First-principles data

Q: What does PBE+U give for NbCo5O8 in R-3m?
A: The volume per atom is 11.2 Å³ per atom.

Task: estimate the PBEsol result for Pb3ZrTi2O9 in P4mm ((001) in-plane biaxial strain of +3%).
Answer: volume per atom 13.4 Å³ per atom

In experiments on VN (Fm-3m), the volume is 8.77 Å³/atom (diffraction).
Task: estimate the TPSS result for delta-vanadium mononitride.
Answer: volume per atom 8.7 Å³ per atom

As measured, unstrained Ge (Fd-3m) has a volume of 22.63 Å³/atom (298 K, diffraction).
Q: What does GFN1-xTB (tight binding) give for 4H-Ge in P63/mmc (-1.2% biaxial strain in the (0001) plane)?
A: The volume per atom is 24.0 Å³ per atom.

Task: estimate the PBE result for MnCo2Ge in Fm-3m.
Answer: volume per atom 11.8 Å³ per atom

Task: estimate the PBE result for ZrVSi2 in R-3m.
Answer: volume per atom 16.8 Å³ per atom

Task: estimate the PBE result for CuAu-ordered GaSb0.5As0.5 in P-4m2 (pressurized to 4 GPa).
Answer: volume per atom 25.1 Å³ per atom

Experimentally, unstrained CoSi2 (Fm-3m) has a volume of 12.87 Å³/atom (diffraction).
Task: estimate the PET-MAD-S 1.6 (machine-learned potential) result for fluorite-type CoSi2 in Fm-3m (-2.25% biaxial strain in the (110) plane).
Answer: volume per atom 12.1 Å³ per atom